Simulation summary

DFT-HSE06 run on CuNi2O3 [C2/m] finished: volume per atom = 9.4 A^3/atom
r2SCAN+rVV10 run on WGdO3N [Cc] finished: volume per atom = 12.8 A^3/atom
DFT-r2SCAN run on Ca3Li [P4/mmm] finished: volume per atom = 37.8 A^3/atom
DFT-r2SCAN run on PbSe [P4/nmm] finished: volume per atom = 29.5 A^3/atom; vs experimental value: PbSe (Fm-3m): volume = 28.71 Å³/atom (diffraction)
DFT-PBE run on double perovskite ScNaCs2Br6 [Fm-3m] finished: volume per atom = 35.8 A^3/atom
DFT-PBE run on Zn2CuCa2P3 [P63/mmc] finished: volume per atom = 19.1 A^3/atom; vs experimental value: volume = 19.04 Å³/atom (diffraction)
r2SCAN+U run on Cr2La2Ba5O11 [I4/mmm] finished: volume per atom = 16.4 A^3/atom
DFT-r2SCAN run on U3P3S [R-3] finished: volume per atom = 20.9 A^3/atom
DFT-PBE run on AuPtEu [Pnma] finished: volume per atom = 22.2 A^3/atom
DFT-PBE run on NaRbTe [P4/nmm] finished: volume per atom = 38.4 A^3/atom
DFT-r2SCAN run on Cs4CrAgAs3 [P21/m] finished: volume per atom = 37.7 A^3/atom
DFT-r2SCAN run on TaZr2UN4 [P3m1] finished: volume per atom = 12.3 A^3/atom
DFT-r2SCAN run on PdAuSn3Bi3 [R3m] finished: volume per atom = 27.7 A^3/atom
DFT-r2SCAN run on MgMn6Ge6 [Cmmm] finished: volume per atom = 15.1 A^3/atom
r2SCAN+rVV10 run on AuCs2I7 [I4/mmm] finished: volume per atom = 45.9 A^3/atom
DFT-r2SCAN run on Gd4O2N3H [R3m] finished: volume per atom = 13.9 A^3/atom
DFT-r2SCAN run on V2W3GeC4 [P-6m2], no spin finished: volume per atom = 10.9 A^3/atom
DFT-PBE run on Mg7Gd [Im-3m] finished: volume per atom = 24.6 A^3/atom
DFT-r2SCAN run on NiTa2C2 [Immm] finished: volume per atom = 10.4 A^3/atom
DFT-r2SCAN run on Fe4(OH)3Br5 [P1] finished: volume per atom = 17.6 A^3/atom
r2SCAN+rVV10 run on RbAuSe [Cmcm] finished: volume per atom = 31.4 A^3/atom; vs experimental value: volume = 31.76 Å³/atom (diffraction)
DFT-r2SCAN run on Nb2MgSr3O9 [P-3m1] finished: volume per atom = 12.8 A^3/atom
r2SCAN+rVV10 run on Bi2YLiCs2 [P42/nmc] finished: volume per atom = 39.7 A^3/atom
DFT-r2SCAN run on Os2Re7B3 [P-6m2] finished: volume per atom = 12.5 A^3/atom